DFT results

Compound  Symmetry  measured  Method  G [GPa]  Modulus of elasticity in tension [GPa]
KTlSiSe3  C2/m, no. 12  -  r²SCAN  5  15
β-Li2BeSiO4  -  -  r2SCAN+rVV10  79  194
γ′-Ni3Al  -  shear modulus = 77 GPa (γ', polycrystalline average), Young's modulus = 203.1 GPa (polycrystal, 298 K)  r²SCAN  102  261
antiperovskite Ti3AlC  -  shear modulus = 83.4 GPa (powder), Young's modulus = 208.9 GPa (powder)  r²SCAN  109  266
Ba2MgH6  P-3m1, no. 164  -  r²SCAN  33  78
Cu2NiSiO5  C2/m  -  r2SCAN+U  36  98
B1 MgO  -  shear modulus = 130.3 GPa (cubic), Young's modulus = 310 GPa (at room temperature, on a single crystal)  r2SCAN+rVV10  138  326
Mn8Ge  I4/mmm, no. 139  -  r²SCAN  51  126